DFT results

## CaIr2O5 (space group Pbam)
r2SCAN results
mass per unit volume: 9.29 g cm⁻³
E_compound − E_competing phases: 62 meV atom⁻¹
cohesive energy (E_coh): 5.30 eV per atom
D(EF): 0.35 per eV per atom

## LaVAl2 (space group P6_3/mmc)
r2SCAN results
maximum magnetic moment on an individual atom: 2.55 μ_B
magnetisation μ0M: 0.15 T
abs((N_↑ − N_↓)/(N_↑ + N_↓)) at EF: 30 %

## YCuNiS4 (space group P2/m)
r2SCAN+rVV10 results
ΔEf: -1.1 eV per atom

## Li3S2 (space group R-3)
r2SCAN results
ΔEf: -1.2 eV per atom

## (0 0 1) AuGaSe2 surface (space group C2)
r2SCAN results
IP: 5.9 eV

## (0 4 1) NbW2CoB3 surface (space group Cmcm)
r2SCAN results
surface energy γ: 3.6 J/m^2

## vanadium(IV) oxide (space group Pmma)
r2SCAN+U results
average volume per atom: 10 A^3/atom
measured: VO2 (P21/c): volume 9.84 Å³/atom (diffraction)

## Zn3InAlN4 (space group Pnma)
r2SCAN results
mass per unit volume: 5.97 g cm⁻³
cohesive energy (E_coh): 3.63 eV per atom

## InGe14Sb (space group F-43m)
r2SCAN results
ΔEf: 0.1 eV per atom

## NiScRhO5 (space group P-1)
r2SCAN+U results
average volume per atom: 11 A^3/atom

## Cs4NaPbNS3 (space group P-1)
r2SCAN results
net magnetic moment μ: 0.0 μB/atom

## Li6MnN4 (space group P-43m)
r2SCAN results
computed Eg: 0.0 eV

## corundum-type In2O3 (space group R-3c), no spin
r2SCAN+U results
ΔEf: -1.9 eV per atom
measured: In2O3 (α, R-3c): formation enthalpy -925.92 kJ/mol (298 K)

## LiCaSb (space group Pnma)
r2SCAN+rVV10 results
mass per unit volume: 3.86 g cm⁻³
E_compound − E_competing phases: -89 meV atom⁻¹
cohesive energy (E_coh): 3.32 eV per atom

## SrAg2As2O7 (space group P1)
r2SCAN results
ΔEf: -1.4 eV per atom

## K9SrMo5TcO24 (space group P1), start: r²SCAN
GW (G₀W₀@r2SCAN) results
computed Eg: 6.1 eV

## Ti2V2C7S8 (space group P3), double counting: fixed, bands: r2scan, kelvin: 600
r2SCAN+DMFT at 600 K with a fixed double counting, paramagnetic results
paramagnetic DMFT band gap: 0.0 eV
mass enhancement m*/m from DFT+DMFT: 1.49
γ_DMFT per f.u.: 27.7 mJ/(mol K²)
largest long-lived local moment along one axis in paramagnetic DMFT: 0.52 μ_B
largest DMFT instantaneous on-site magnetic moment (z component): 1.80 μ_B

## NiGeWO6 (space group P4_2nm)
r2SCAN+U results
mass per unit volume: 7.38 g cm⁻³
E_compound − E_competing phases: 54 meV atom⁻¹

## Fe5N (space group P2/m)
PET-OMat, harmonic, on a structure that the potential relaxed and DFT didn't results
lowest zone-center optical phonon frequency (MLIP, imaginary shown as negative): -89 cm^-1
highest Γ-point phonon frequency without LO-TO splitting (machine-learning potential): 665 cm^-1
lowest phonon frequency at cell-doubling wavevectors from a machine-learning potential (negative if imaginary): -88 cm^-1
frequency of the most unstable phonon mode with a machine-learned interatomic potential (negative, or 0 if all modes are stable): -89 cm^-1
maximum phonon frequency (machine-learning potential): 666 cm^-1

## Ba3Pb4Ge2 (space group P-3m1), (0001) surface
r2SCAN results
electron work function: 1.7 eV

## Cr2GeTe3 (space group P2_1/m)
r2SCAN+rVV10 results
ΔEf: -0.3 eV per atom

## MnFeGe2 (space group Pmn21)
r2SCAN results
average volume per atom: 14 A^3/atom

## NiCu2GeP4 (space group P2_1)
r2SCAN+rVV10 results
mass per unit volume: 5.07 g cm⁻³
E_compound − E_competing phases: 51 meV atom⁻¹
cohesive energy (E_coh): 4.12 eV per atom
D(EF): 0.17 per eV per atom

## Sr3SnOS4 (space group Cm)
r2SCAN results
mass per unit volume: 3.86 g cm⁻³
E_compound − E_competing phases: 95 meV atom⁻¹
cohesive energy (E_coh): 4.54 eV per atom